DFT results

We ran HSE12+SOC on Ti2VMoN4 in P-6m2 and found that its calculated band gap is 0.00 eV.
When tetragonal RbCsAg4P2 in I-4m2 is calculated with rev-vdW-DF2, the calculated band gap is 0.76 eV.
We ran r²SCAN+SOC on hexagonal YCu2Si in P6_3/mmc and found that its calculated band gap is 0.00 eV.
When AlNbMo4 in P-3m1 is calculated with HSE06, the calculated band gap is 0.00 eV.
We ran HISS on tetragonal Bi2O2Se in I4/mmm (+2% biaxial strain in the (100) plane) and found that its calculated band gap is 1.31 eV.
When tetragonal WSi in P4/nmm (+2% uniaxial strain along [100]) is calculated with r2SCAN, the calculated band gap is 0.00 eV.
We ran PBEsol on Cu4SiGeTe6 in Cm and found that its calculated band gap is 0.00 eV.
We ran TM on trigonal Ca2HgZn3O6 in P3m1 (remark: doubtful: the gap is so narrow that the bands may be crossed or inverted) and found that its calculated band gap is 0.07 eV.
When CuAgHgSnS4 in I-4 (+0.75% biaxial strain in the (001) plane) is calculated with HSE06, the calculated band gap is 0.85 eV.
When Zn2Sn2As3Sb in C2 (-1.6% biaxial strain in the (001) plane) is calculated with r2SCAN, the calculated band gap is 0.17 eV.
We ran HSE06 on Ag in Fm-3m (+2% uniaxial strain along [110], other dimensions held) and found that its calculated band gap is 0.00 eV. Experimentally, unstrained Ag (Fm-3m) has a band gap of 0 eV (a metal, no gap).
When tetragonal Ag2ZnGeTe4 in I-42m is calculated with TASK, the calculated band gap is 0.21 eV.
When orthorhombic MgScTiCSn in Pmmm (+2.25% uniaxial strain along [010], other dimensions held) is calculated with HSE06, the calculated band gap is 0.00 eV.
When monoclinic Ba3SrGe2Se8 in Pm is calculated with PBEsol, the calculated band gap is 1.33 eV.
We ran HISS on Z-phase TaCrN in P4/nmm (+0.5% biaxial strain in the (100) plane) and found that its calculated band gap is 0.00 eV.
When hexagonal Li2Be2PAs in P-6m2 is calculated with mTASK, the calculated band gap is 2.28 eV.
We ran HSE06 on tetragonal Sr2LaNi in P4mm and found that its calculated band gap is 0.00 eV.
When tetragonal PbCl4 in I-42m (at 3 GPa) is calculated with HSE06+D3, the calculated band gap is 2.87 eV.
We ran revPBE0 on trigonal TlMgRhI6 in P312 and found that its calculated band gap is 2.91 eV.
We ran PBEsol+DMFT on trigonal V2PdAuS4 in P-3m1 and found that its calculated band gap is 0.00 eV.
We ran SOGGA on tetragonal BaSr2AlO in P4/mmm (on the lattice of BaSr2InO) and found that its calculated band gap is 0.00 eV.
We ran r²SCAN+SOC on trigonal SrMgAu2Si2 in P-3m1 and found that its calculated band gap is 0.00 eV.
When rhombohedral HgIn4P4S in R3m is calculated with HSE12s, the calculated band gap is 1.19 eV.
We ran B1WC on orthorhombic B3PAsSb in Imm2 (at 6 GPa) and found that its calculated band gap is 1.30 eV.
When tetragonal Rb2AsOF5 in I4mm (-0.5% biaxial strain in the (110) plane) is calculated with HSE06, the calculated band gap is 5.47 eV.
When orthorhombic BaCu4As2 in Cmmm (+2.4% biaxial strain in the (100) plane) is calculated with HSE06, the calculated band gap is 0.00 eV.
We ran PBEsol on trigonal SrNiSeO6 in P312 (at 4 GPa) and found that its calculated band gap is 1.13 eV.
When orthorhombic TaNb2Sb3 in Imm2 is calculated with r²SCAN+rVV10, the calculated band gap is 0.00 eV.
When hexagonal LuSc3B8 in P6/mmm is calculated with r2SCAN, the calculated band gap is 0.00 eV.
When luzonite Cu3AsS4 (+1% uniaxial strain along [100]) is calculated with BEEF-vdW, the calculated band gap is 0.00 eV. In the lab, unstrained Cu3AsS4 (I-42m) shows a band gap of 1.2 eV.
When monoclinic KLaSn2O6 in C2/m (on the lattice of KLaTi2O6) is calculated with HSE06, the calculated band gap is 4.70 eV.
When CoAlSi in F-43m is calculated with r²SCAN+rVV10, the calculated band gap is 0.00 eV.